alpha-Ti (space group P63/mmc), (0001) surface, 11.5 Å film; DFT-PBE; WF 4.49 eV [measured: work function 4.45 eV ((0001) face)]
AlP, (110) film, about 10 Å thick, with As for the outermost P; DFT-r2SCAN; electron affinity 4.64 eV
InB2N3 (space group P6_3/mcm, No. 193); DFT (LDA); length of lattice vector a 4.849 Å; c lattice constant 6.966 Å
silica (space group Pna2_1, No. 33), (010) face, 10.6 Å thick layer; DFT-PBEsol; average nearest-neighbor distance ⟨dNN⟩ 1.596 Å; slab thickness between the outermost nuclei 9.472 Å; shortest interatomic distance 1.520 Å
Zn6Te5Se (space group P31m); HSE03; calculated largest gap near EF 1.873 eV; calculated highest occupied to lowest unoccupied eigenvalue gap 1.873 eV
vacancy-ordered double perovskite cesium tellurium iodide, (111) face, 20.1 Å thick layer; DFT-r2SCAN; calculated direct gap Eg,dir 1.713 eV
PtPdGeSi (space group Pmn21), Ga substituting for Ge, 12.5% Ga; DFT-PBEsol; near-Fermi-level density of states (DOS, window half-width ≈ 0.4 eV) 0.264 states/eV per atom
W3TiSi2C6 (space group P31m, No. 157); DFT-r2SCAN; near-Fermi-level density of states (DOS, window half-width ≈ 0.4 eV) 0.393 states/eV per atom
B27 iron monoboride, (001) face, 8.0 Å thick layer; DFT-PBE; WF 4.71 eV [measured: FeB (Pnma): work function 3.6 eV]
zinc-blende cadmium oxide, (110) face, 10.9 Å thick layer; PBE+D3(BJ); VBM depth below vacuum 5.67 eV
BiSbSTe2 (space group R3m); PBE+D3(BJ); volume per atom 29.5 A^3/atom
TaMo (space group Cmmm, No. 65), (100) face, 9.7 Å thick layer; DFT-r2SCAN; WF 3.83 eV